## Ta$_{2}$CO (P3m1, trigonal)
PBEsol results
remark: without LO-TO splitting
top optical phonon: 713 cm⁻¹

## aluminum antimonide (AlSb) (P4$_{2}$/mnm, tetragonal)
LDA results
theoretical smallest direct gap: 0.921 eV
experiment: AlSb (zincblende, F-43m): smallest direct gap 2.22 eV (298 K, electroreflectance)

## RuCu (Pmma, orthorhombic)
HSE06 results
remark: doubtful
density of states within about 0.2 eV of the Fermi level: 0.491 states/eV per atom
mean Fermi velocity: 4.957 10⁵ m/s

## In$_{3}$GaSb$_{4}$ (P$\bar{4}$m2, tetragonal)
r2SCAN results
volume: 33.6 Å³ per atom

## Cd2InPN4 (Pmn21), on the lattice of Mg2InPN4
r2SCAN results
lowest optical phonon at the zone centre (negative if imaginary): 61.72 cm⁻¹

## Mg$_{3}$HgS$_{4}$ (Cmmm, orthorhombic)
PET-OMat-S (machine-learned potential) results
lowest optical phonon at the zone centre (negative if imaginary): 59.96 cm⁻¹

## Ag$_{2}$Au$_{2}$SnSb (P4mm, tetragonal)
LDA results
density of states within about 0.2 eV of the Fermi level: 0.307 states/eV per atom

## monoclinic ordered Ba0.5Ca0.5C2N2S2 (C2, #5)
r2SCAN results
lowest optical phonon at the zone centre (negative if imaginary): 37.91 cm⁻¹

## Sc$_{2}$InGa$_{2}$N$_{5}$ (C2/m, monoclinic)
HSE06 results
remark: doubtful
hole mass (harmonic mean over directions): 0.504 m_e

## Ba$_{3}$SrBi$_{2}$O (Immm, orthorhombic)
HSE06 results
mean distance from Sr to its nearest neighbour: 2.587 Å

## SrHN (I4mm, tetragonal)
optB88-vdW results
energy of formation: -0.84 eV per atom

## Ag3BiSe4 (C2/m)
SevenNet-0 (machine-learned potential) results
lowest optical phonon at the zone centre (negative if imaginary): 16.41 cm⁻¹

## SrCaIr$_{4}$Ge$_{4}$ (Cmmm, orthorhombic)
r2SCAN results
lattice constant a: 5.910 Å
lattice constant b: 10.56 Å
lattice constant c: 5.912 Å
density: 10.69 g/cm³
mean distance to the nearest neighbour: 2.613 Å
shortest distance from Ge to its first shell of neighbours: 2.455 Å

## BaZnPH (P3m1, trigonal)
TASK results
hole mass (harmonic mean over directions): 4.657 m_e

## Ce$_{4}$Mn$_{4}$SiGe$_{3}$ (I4mm, tetragonal), 5 GPa
r2SCAN results
lattice constant a: 5.877 Å
lattice constant c: 12.58 Å
density: 7.843 g/cm³
mean distance to the nearest neighbour: 2.521 Å
shortest distance from Si to its first shell of neighbours: 2.350 Å
longest distance from Si to its first shell of neighbours: 2.350 Å

## CsCdBi (P4/nmm)
PET-MAD-S 1.6 (machine-learned potential) results
lowest optical phonon at the zone centre (negative if imaginary): 33.56 cm⁻¹

## Ti2AgB2 (Cmmm)
SevenNet-0 (machine-learned potential) results
lowest optical phonon at the zone centre (negative if imaginary): 115.3 cm⁻¹

## SnPbBe$_{2}$SeTe$_{3}$ (Pm, monoclinic)
BEEF-vdW results
volume: 29.1 Å³ per atom

## SrBi$_{2}$O$_{4}$ (R$\bar{3}$m, rhombohedral)
r2SCAN+rVV10 results
remark: without LO-TO splitting
top optical phonon: 696 cm⁻¹

## SrPbSn2O6 (R3), +0.8% uniaxial strain along [0001]
PBEsol results
static permittivity: 14.8

## MgSc$_{2}$SiN$_{4}$ (I$\bar{4}$2m, tetragonal), lattice parameters set to MgGa$_{2}$SiN$_{4}$ values
r2SCAN results
static permittivity: 9.6

## Ca$_{6}$Mg$_{3}$AgAu$_{2}$ (Cmmm, orthorhombic)
PET-OMAD-S (machine-learned potential) results
volume: 26.4 Å³ per atom

## NaCaClBr2 (Cmcm)
PBEsol results
hole mass (harmonic mean over directions): 1.275 m_e
shear modulus (Hill average): 8.33 GPa
Young's modulus (Hill average): 22.28 GPa
highest zone-centre vibration of the computed cell: 235.1 cm⁻¹
Poisson's ratio (Hill average): 0.338
longitudinal speed of sound in a polycrystal: 3.274 km/s

## tetragonal molybdenum dioxide
PBEsol results
volume: 11.2 Å³ per atom
experiment: volume 11.02 Å³/atom (diffraction)